According to LAK, Rh1 Ta1 Ti2 [No. 40] (remark: doubtful: it includes the strain energy of another functional's geometry) has an E_form of -0.36 eV per atom. According to DFT-HSE06, chalcopyrite CuBS2 (ε_biax = +1.6% in the (100) plane) has a mean atomic volume of 14.4 Å^3/atom. According to SCAN, BaBi2Ta2O9 [I4/mmm] has a strong-absorption edge at α = 10 × 10⁴ cm⁻¹ of 3.861 eV, an optical reflectivity at a wavelength of 589 nm of 18.54 %, a refractive index at a wavelength of 589 nm of 2.512, an absorption index k at 589 nm of 0.000, a refractive index at a wavelength of 193 nm of 2.197 and an absorption index k at 193 nm of 1.727. At the AM05 level, Ge4 Mo1 Nb4 Ta1 Zr2 [No. 107] (remark: doubtful: it includes the strain energy of another functional's geometry) shows an E_form of -0.46 eV per atom. At the DFT-r2SCAN level, Mn2 O3 [No. 148] shows a mean atomic volume of 9.9 Å^3/atom. As measured, it has a volume of 9.87 Å³/atom (diffraction). At the r2SCAN+D4 level, α-tetrathiafulvalene (C6H4S4) [No. 14] (external pressure of 4 GPa) shows a calculated minimum direct band gap of 1.034 eV. At the r2SCAN+D3(BJ) level, Cr1 Ir1 Te1 [No. 63] (external pressure of 2 GPa) shows an optical reflectivity at a wavelength of 589 nm of 55.87 %, a refractive index at a wavelength of 589 nm of 4.970, an absorption index k at 589 nm of 3.068, a refractive index at a wavelength of 193 nm of 1.516 and an absorption index k at 193 nm of 1.940. According to MN12-SX, Cu1 P2 Zr1 [No. 129] (external pressure of 1.5 GPa) has a calculated band gap E_g of 0.00 eV. According to DFT-PBEsol, O6 Si2 Sn1 [No. 21] (ε_biax = +1.2% in the (001) plane) has a mean atomic volume of 16.4 Å^3/atom. At the MGGAC level, LiYO2 [P4/nmm] (remark: doubtful) shows a hole eff. mass (directional harmonic avg.) of 1.869 m_0. At the DD-r2SCANH level, Ge2 Hf2 Ni1 Pt1 [No. 160] shows a calculated minimum direct band gap of 1.723 eV. At the SevenNet-0 (machine-learned potential) level, H6 Rh1 Y1 [No. 166] shows a mean atomic volume of 8.9 Å^3/atom.